PET-OMat-S (machine-learned potential) run on RuRhNiAl3 (P4mm) finished: compression modulus = 179 GPa
r2SCAN meta-GGA run on VHfZrNbO8 (I-4), at 3 GPa finished: volume per atom = 11 Å³/atom
HSE06 hybrid DFT run on ordered Sc0.5In0.5N (P4/mmm), shear strain of +2.25% between the [100] and [001] directions finished: calculated E_gap = 1.7 eV
DFT (PBEsol) run on spinel Sc2MnSe4, -1.5% uniaxial deformation along [001] finished: volume per atom = 23 Å³/atom
rev-vdW-DF2 run on ordered W0.5Mo0.5SeTe (P3m1) finished: volume per atom = 23 Å³/atom
DFT (PBEsol) run on ScAl4BN6 (P3m1), at a pressure of 1.5 GPa finished: relative volume variation = -0.760 %
DFT (PBEsol) run on KFeSe2 (C2/c), +2% (001) biaxial strain finished: calculated Eg (direct) = 0.553 eV
DFT (PBE) run on BaSrTi2O6 (P4/mmm), at 1.5 GPa finished: electron band mass = 0.59 m0
DFT (PBE) run on BiTe (Fm-3m), +1.5% (110) biaxial strain (remark: without LO-TO splitting) finished: maximum zone-center phonon frequency (no LO-TO splitting) = 90 cm⁻¹ [experiment: BiTe (P-3m1): highest zone-centre phonon 128 cm⁻¹ (film, Raman at room temperature)]
PBE+D3(BJ) run on Cu2GaBS4 (I-4) (remark: doubtful) finished: electron band mass = 0.25 m0
MACE-MPA-0 (machine-learned potential) run on RuCoNiSi6 (P3m1), -0.75% (0001) biaxial strain finished: strain energy Es = 0.916 meV atom⁻¹, mean biaxial stress (tension positive) = -1.418 GPa
RPBE run on HfTa3C2N2 (P3m1), -1.6% uniaxial deformation along [0001] finished: near-Fermi-level density of states (DOS, window half-width ≈ 0.2 eV) = 0.389 states/eV per atom
WC run on WMoN (R3m), at a pressure of 6 GPa finished: near-Fermi-level density of states (DOS, window half-width ≈ 0.2 eV) = 0.540 states/eV per atom, avg. Fermi velocity vF = 4.113 10⁵ m/s
WC run on ordered AlTa0.5Nb0.5O4 (P2) (remark: doubtful: it includes the strain energy of another functional's geometry) finished: ΔEf = -2.9 eV per atom
revPBE run on Rb2TeCl3I3 (R3m) finished: directional harmonic mean hole mass ⟨1/mh*⟩⁻¹ = 1.642 m0
r2SCAN meta-GGA run on ordered Ta0.5Nb0.5P (P-6m2) finished: elastic tensor component C13 = 151.2 GPa, elastic tensor component C33 = 429.5 GPa, elastic tensor component C44 = 194.5 GPa
DFT (PBE) run on ordered BeSe0.75S0.25 (P-43m), -1% (111) biaxial strain finished: total (electronic + ionic) dielectric constant = 8
DFT (PBEsol) run on NaYIr5Ag5 (Cmm2), at 6 GPa finished: near-Fermi-level density of states (DOS, window half-width ≈ 0.4 eV) = 0.619 states/eV per atom
HSE06@PBE run on Hf2S3O (P21), +2.4% (001) biaxial strain finished: calculated E_gap = 2.2 eV
PBE+D3(BJ) run on ordered WSe1.75Te0.25 (Cm), +0.8% uniaxial deformation along [010] finished: volume per atom = 21 Å³/atom
DFT (PBEsol) run on rock-salt LaS finished: volume per atom = 24 Å³/atom [experiment: volume 24.24 Å³/atom (diffraction)]
r2SCAN meta-GGA run on ordered PbS0.5Se0.5, isolated sheet, uniaxial strain εyy = -1%, y in-plane and ⊥ shortest lattice vector (remark: doubtful) finished: electron affinity χ = 2.7 eV
rev-vdW-DF2 run on PbZrNAs (P3m1), at a pressure of 2 GPa finished: relative volume variation = -2.879 %
rev-vdW-DF2 run on ordered GeS0.5Se0.5 (Pmn21), (010)-plane biaxial strain: +2.4%, cell clamped out of plane finished: electron band mass = 0.28 m0